[r2SCAN+rVV10] SrAuSb (P6̄m2): average volume per atom = 28.1 A^3/atom [experiment: SrAuSb (P63/mmc): volume 27.40 Å³/atom (diffraction)]
[r²SCAN] Sr₂Ni₄InAs₃ (P4̄m2): average volume per atom = 17.9 A^3/atom
[r²SCAN] Li₆Gd(BO₃)₃ (P2₁/c): average volume per atom = 10.0 A^3/atom [experiment: volume 10.13 Å³/atom (diffraction)]
[r²SCAN] Ta₃V₈Sn (P3m1): average volume per atom = 15.1 A^3/atom
[r2SCAN+rVV10] La₄FeCl₅ (C2/m): average volume per atom = 25.8 A^3/atom
[r2SCAN+rVV10] PbPuBr6 (C2/m): average volume per atom = 35.3 A^3/atom
[r²SCAN] Hf₂Ta₂Rh (I4/mmm): average volume per atom = 18.3 A^3/atom
[r²SCAN] ordered Zr₀.₅Ti₁.₅Se₃ (R3̄): average volume per atom = 21.9 A^3/atom
[r²SCAN] MgMn₄Pd₅ (Pmmm): average volume per atom = 14.9 A^3/atom
[r2SCAN+rVV10] C₆H₁₁NO₂ (P2₁/c): average volume per atom = 7.7 A^3/atom [experiment: volume 8.22 Å³/atom (173 K, diffraction)]
[r²SCAN] Ca₄ZnGa₃ (Pmm2): average volume per atom = 25.8 A^3/atom
[r²SCAN] Hf₃PtAl₃Si₂ (P6̄2m): average volume per atom = 16.6 A^3/atom
[r²SCAN] Ba₂Pt₃ZnSn₄ (P4̄m2): average volume per atom = 24.4 A^3/atom
[r2SCAN+rVV10] OsBr2F2 (Cmmm): average volume per atom = 19.6 A^3/atom
[r2SCAN+rVV10] Na₂InGaTe₄ (I4̄): average volume per atom = 35.0 A^3/atom
[r²SCAN] CeCuOTe (P2₁/m): average volume per atom = 20.0 A^3/atom
[r2SCAN+rVV10] CrTi₃Te₈ (R3̄m): average volume per atom = 27.9 A^3/atom
[r²SCAN] Na₃Ca₂NbO₆ (Fddd): average volume per atom = 12.7 A^3/atom
[r2SCAN+rVV10] Rb₂CaCl₃F (Immm): average volume per atom = 28.2 A^3/atom
[r2SCAN+U] Na₂CaCoF₆ (P2₁/c): average volume per atom = 12.9 A^3/atom
[r²SCAN] SrMn₂PN₂ (P2₁): average volume per atom = 17.7 A^3/atom
[r²SCAN] Zr₄Co₂In₃Sn₂ (P2/m): average volume per atom = 20.4 A^3/atom
[r²SCAN] SrMgPdSi₂ (I4̄m2): average volume per atom = 19.8 A^3/atom
[r2SCAN+rVV10] PtAu2In2Bi2 (C2/m): average volume per atom = 24.1 A^3/atom